Simulation summary

Task: estimate the vdW-DF-cx result for YZrCo₃Al intermetallic [R3m, rhombohedral].
Answer: theoretical band gap 0.00 eV

Task: estimate the DFT-LDA result for Sn₂S₂SeTe [P3m1, trigonal] (-1% uniaxial deformation along [11̄00]).
Answer: theoretical band gap 0.00 eV

Q: What does HSE06 hybrid DFT give for chalcopyrite AuInS₂ (using the AgInS₂ cell parameters)?
A: The theoretical band gap is 0.34 eV.

Q: What does HSE06 hybrid DFT give for Li₂Ga₂S₃Se [C2, monoclinic] (+2.25% shear deformation between [001] and [010])?
A: The theoretical band gap is 3.91 eV.

Q: What does HSE06 hybrid DFT give for MgYIr₂Ge₂ (magnesium yttrium iridium germanide) [P3̄m1, trigonal]?
A: The theoretical band gap is 0.00 eV.

Q: What does r2SCAN meta-GGA give for CdGePSb [I212121] (on the lattice of CdGePAs)?
A: The theoretical band gap is 0.58 eV.

Task: estimate the r2SCAN meta-GGA result for hexagonal BaBr2 [P-62m] (+3% uniaxial strain along [1-100]).
Answer: theoretical band gap 4.27 eV

Q: What does DD-RSH-CAM+SOC give for Sr4Sb2O [I4mm]?
A: The theoretical band gap is 1.52 eV.

Task: estimate the mBJ result for Ca₃SnS₄ (calcium tin sulfide) [Pmmm, orthorhombic] (using the Ca₃GeS₄ cell parameters).
Answer: theoretical band gap 0.52 eV

Q: What does HSE06 hybrid DFT give for YScGe₂O₇ [C2, monoclinic] (-2.4% equibiaxial strain in (001), other strain components zero)?
A: The theoretical band gap is 6.23 eV.

Task: estimate the HISS result for Cd₂HgS₂Te [Imm2, orthorhombic].
Answer: theoretical band gap 1.27 eV

Task: estimate the rSCAN result for PbAsO₂I [Cmcm, orthorhombic].
Answer: theoretical band gap 2.20 eV

Q: What does DFT-LDA give for cubic antiperovskite Mn₃InN?
A: The theoretical band gap is 0.00 eV.

Task: estimate the r2SCAN meta-GGA result for Ga₂S₂Te [I4₁md, tetragonal] (ε = +3% along [100], all other strain components zero).
Answer: theoretical band gap 2.45 eV

Q: What does HSE06 hybrid DFT give for Zr₂PdGe (zirconium palladium germanide) [P4/mmm, tetragonal]?
A: The theoretical band gap is 0.00 eV.

Task: estimate the CAM-B3LYP result for CdHgSTe [Pm].
Answer: theoretical band gap 2.95 eV

Task: estimate the MVS result for Ta₂MoCr intermetallic [Fm3̄m, cubic].
Answer: theoretical band gap 0.00 eV

Q: What does DD-RSH-CAM give for K₂InBiCl₆ (potassium indium bismuth chloride) [R3, rhombohedral]?
A: The theoretical band gap is 4.07 eV.

Q: What does HSE06 hybrid DFT give for Zr₃AgZn₂ intermetallic [P4/mmm, tetragonal] (-1.6% isotropic strain within the (001) plane)?
A: The theoretical band gap is 0.00 eV.

Q: What does vdW-DF3-opt2 give for Zr2InN [P63/mmc] (+1% biaxial strain in the (11-20) plane)?
A: The theoretical band gap is 0.00 eV.

Q: What does HISS+SOC give for GeSbSe₃ [R3̄, rhombohedral]?
A: The theoretical band gap is 0.40 eV.

Task: estimate the HSE06 hybrid DFT result for Na₂MgZrSe₄ (sodium magnesium zirconium selenide) [P2/m, monoclinic].
Answer: theoretical band gap 1.47 eV

Task: estimate the HSE06 hybrid DFT result for ordered In₀.₅Ga₀.₅N [P3m1, trigonal] (-1% uniaxial deformation along [0001]).
Answer: theoretical band gap 1.53 eV
When In0.5Ga0.5N (alloy, wurtzite, P63mc) is measured, the band gap is 1.75 eV (film, 295 K, optical absorption).

Q: What does r2SCAN+rVV10 give for MgTlO6I [P312] (at 16 GPa)?
A: The theoretical band gap is 1.63 eV.